PBEsol run on PdCoOSe (R3m, No. 160), cell parameters taken from PdCoOTe finished: average nearest-neighbor distance ⟨dNN⟩ = 2.136 Å, average distance from the Se site to its 4 nearest neighbors = 2.557 Å
PBE run on Sc5YN6 (C2/m) (remark: doubtful: it includes the strain energy of another functional's geometry) finished: E_f = -1.84 eV atom⁻¹
r²SCAN+rVV10 run on ordered Sn0.5Si0.5O2 (Cmmm, No. 65) finished: me* = 0.30 m_e
HSE06@PBE run on quartz-type gallium orthophosphate, under biaxial strain of -2.4% in the (0001) plane finished: calculated band gap Eg = 6.39 eV; vs experimental value: unstrained GaPO4 (P3121): band gap 7.1 eV
SevenNet-0 (machine-learned potential) run on AgLiTa2O6 (Cmmm, No. 65) finished: E_f = -2.33 eV atom⁻¹
PBEsol run on ordered In0.75Ga0.25P (I-43m, No. 217) (remark: without LO-TO splitting) finished: maximum zone-center phonon frequency (no LO-TO splitting) = 301 cm^-1
PBEsol run on NiVTe4 (P21/m, No. 11), uniaxial [010] strain of +2.4%, laterally clamped finished: electronic density of states near the Fermi level (within about 0.4 eV) = 0.622 states/eV per atom, total energy per atom referenced to zero strain = 3.191 meV atom⁻¹, uniaxial stress σ (positive in tension) = 1.768 GPa
r2SCAN run on ZrCo6Ge3Si3 (P-6m2, No. 187), uniaxial [1-100] strain of +1.6%, laterally clamped finished: electronic density of states near the Fermi level (within about 0.4 eV) = 0.572 states/eV per atom, total energy per atom referenced to zero strain = 3.171 meV atom⁻¹, uniaxial stress σ (positive in tension) = 5.194 GPa